Crystal & Space group & Theory & Remark & E$_{form}$ [eV atom⁻¹] & expt. \\
\hline
Mg$_{2}$CdZnS$_{4}$ & P4mm, #99 & r2SCAN & doubtful: it includes the strain energy of another functional's geometry & -1.2 & - \\
aluminium tantalate & I-4m2, #119 & MACE-MPA-0+D3(BJ) (machine-learned potential) & - & -3.1 & - \\
Sc$_{2}$In$_{2}$Al$_{3}$N$_{7}$ & Cm, #8 & PW91 & doubtful: it includes the strain energy of another functional's geometry & -1.1 & - \\
InGaSb2 & P3m1 & PBE & - & -0.1 & - \\
Ir2GeSi & Pmn21 & r2SCAN & doubtful: it includes the strain energy of another functional's geometry & -0.5 & - \\
Mn$_{5}$HgTe$_{6}$ & P3m1, #156 & PBE & - & -0.1 & - \\
Sr2HfRuO6 & I4/m, no. 87 & PBE & - & -2.6 & - \\
MgAgCdSn & F-43m, #216 & revPBE+D3(BJ) & - & 0.0 & - \\
In$_{4}$P$_{2}$AsSb & Pmm2, #25 & SevenNet-l3i5 (machine-learned potential) & - & -0.2 & - \\
Ru4IrNi3 & Fmm2 & PBE & doubtful: it includes the strain energy of another functional's geometry & 0.1 & - \\
CsRb2Mn3F9 & P63/mmc & PBE+U & - & -3.0 & - \\
B20 PtAl & P213 & LDA & - & -1.1 & formation enthalpy -47.95 kcal/mol (298 K) \\
NaMnAsO$_{4}$ & Pnma, #62 & r2SCAN & not the ground state; doubtful: it includes the strain energy of another functional's geometry & -1.8 & - \\
FeNi2 & Cmcm & LAK & doubtful: it includes the strain energy of another functional's geometry & -0.1 & - \\
lutetium monosulfide & P6$_{3}$/mmc, #194 & PBE & - & -1.8 & LuS (Fm-3m): formation enthalpy -416.6 kJ/mol (powder, 298 K, Knudsen effusion mass spectrometry with Gibbs-Duhem integration) \\
Bi$_{2}$RuAlO$_{6}$ & R-3, #148 & r2SCAN & - & -1.7 & - \\
ordered Sc$_{0.5}$Al$_{0.5}$N & Pna2$_{1}$, #33 & LDA & doubtful: it relaxed to a cell whose proportions differ from the given one's by over 8% & -1.9 & - \\
GeSi4C5 & P3m1 & PBEsol & doubtful: it includes the strain energy of another functional's geometry & -0.1 & - \\
ZrTi3S8 & P-4m2 & r2SCAN & - & -1.4 & - \\
ordered In$_{0.5}$Al$_{0.5}$Bi & Amm2, #38 & PW91 & - & 0.1 & - \\
rock-salt SnTe & Fm-3m & optB88-vdW & - & -0.3 & formation enthalpy -61 kJ/mol (cubic) \\
barium peroxide & Pnma, #62 & SCAN & - & -2.2 & BaO2 (I4/mmm): formation enthalpy -634.3 kJ/mol (single crystal, 298 K) \\
Te2Ta2S9 & Fdd2 & r2SCAN & doubtful: it includes the strain energy of another functional's geometry & -0.4 & - \\
HgZn5S6 & P3m1 & MACE-MPA-0+D3(BJ) (machine-learned potential) & - & -0.7 & - \\